First-principles data

MACE-MPA-0 (machine-learned potential) gives HfZrCu4 (space group F-43m) (remark: without LO-TO splitting) a highest zone-center phonon of 263 cm-1.
r2SCAN+rVV10 predicts that Mo3S4Se2 (space group P3m1) (remark: without LO-TO splitting) has a highest zone-center phonon of 402 cm-1.
rVV10 predicts that MoHfSe4 (space group C2/m) (remark: without LO-TO splitting) has a highest zone-center phonon of 247 cm-1.
r2SCAN gives Ca4Si2Se7S (space group Pm) (remark: without LO-TO splitting) a highest zone-center phonon of 484 cm-1.
r2SCAN predicts that polar orthorhombic ZrO2 (+0.5% equibiaxial strain in (010)) (remark: without LO-TO splitting) has a highest zone-center phonon of 723 cm-1. In the lab, unstrained ZrO2 (monoclinic, P21/c) shows a highest zone-centre phonon of 753 cm⁻¹ (powder, Raman spectroscopy).
r2SCAN gives GaAl4PSb4 (space group R3m) (remark: without LO-TO splitting) a highest zone-center phonon of 421 cm-1.
PBEsol predicts that AlPO3Se (space group P1) (remark: without LO-TO splitting) has a highest zone-center phonon of 1052 cm-1.
MACE-MPA-0 (machine-learned potential) gives NbTaSrBa3S9 (space group P3m1) (remark: without LO-TO splitting) a highest zone-center phonon of 424 cm-1.
MACE-MPA-0 (machine-learned potential) gives MoNi2 (space group Cmcm) (on the lattice of MoRh2) (remark: without LO-TO splitting) a highest zone-center phonon of 165 cm-1.
PBEsol gives Sr2CaPbS4 (space group P2/m) (remark: without LO-TO splitting) a highest zone-center phonon of 253 cm-1.
PBEsol gives Co4V4SiGe3 (space group P-43m) (external pressure of 16 GPa) (remark: without LO-TO splitting) a highest zone-center phonon of 431 cm-1.
N12 predicts that AuRhO2 (space group P63/mmc) (remark: without LO-TO splitting) has a highest zone-center phonon of 624 cm-1.